Crystal & Space group & Case & experiment & Functional & Computed band gap Eg [eV] \\
\hline
PbSi₃ & P4̄m2, tetragonal & - & - & DFT (PBEsol) & 0.00 \\
MnCo₂Ga₃ & P4/mmm, tetragonal & -3.6% (110) biaxial strain, out-of-plane dimension fixed & - & hybrid DFT (HSE06) & 0.00 \\
CdSiN2 & R-3m & on the lattice of CdCN2 & - & HSE03 & 0.00 \\
LiVF₆ & C2/m, monoclinic & - & - & hybrid DFT (HSE06) & 4.95 \\
ZrTi2N & C2/m & - & - & DFT (PBEsol) & 0.00 \\
TaNbPd2 & P4/mmm & - & - & optB88-vdW & 0.00 \\
NaLuPoTe & P3m1 & 3 + 3 superlattice & - & hybrid DFT (HSE06) & 1.50 \\
KLu₂NbO₆ & C2/m, monoclinic & - & - & DFT (r2SCAN) & 3.84 \\
Li2YBiTe4 & P2/m & - & - & DFT (PBEsol) & 1.26 \\
In₂AlN₃ & P3̄m1, trigonal & -2.4% (0001) biaxial strain & - & r2SCAN0 & 3.51 \\
tetragonal KN3 & I4/mcm & - & - & DD-RSH-CAM & 7.91 \\
ScCo2BSi & Fmm2 & - & - & hybrid DFT (HSE06) & 0.00 \\
ordered PtS₀.₇₅Se₁.₂₅ & P3m1, trigonal & +1% (0001) biaxial strain & - & DFT (r2SCAN) & 0.00 \\
aluminum antimonide & - & +1% (111) biaxial strain & unstrained AlSb (sphalerite, F-43m): band gap 1.58 eV (300 K, indirect) & hybrid DFT (HSE06) & 1.66 \\
YIn₃O₆ & R3, rhombohedral & - & - & DD-RSH-CAM & 4.68 \\
Nb₃Al₂ & P4/mbm, tetragonal & - & - & SOGGA & 0.00 \\
K₃GeSe₃ & C2/m, monoclinic & - & - & TASK & 2.93 \\
Sr₂InTaO₆ & C2/m, monoclinic & cell parameters taken from Sr₂GaTaO₆ & unstrained Sr2InTaO6 (P21/c): band gap 3.84 eV (powder, diffuse reflectance) & hybrid DFT (HSE06) & 6.21 \\
K₂GeH₆ & Fm3̄m, cubic & cell parameters taken from K₂SiH₆ & - & MS2 & 1.51 \\
La2PdCu & Amm2 & - & - & HSEsol & 0.00 \\
PbGeS₂Se₂ & C2/m, monoclinic & - & - & vdW-DF2 & 0.00 \\
CrW₃Si₈ & C222, orthorhombic & - & - & hybrid DFT (HSE06) & 0.00 \\
CaPd2Zn2 & I4/mmm & - & - & HSE12s & 0.00 \\
ScPdCuGe₂ & I4̄m2, tetragonal & -3.6% (001) biaxial strain & - & HISS & 0.00 \\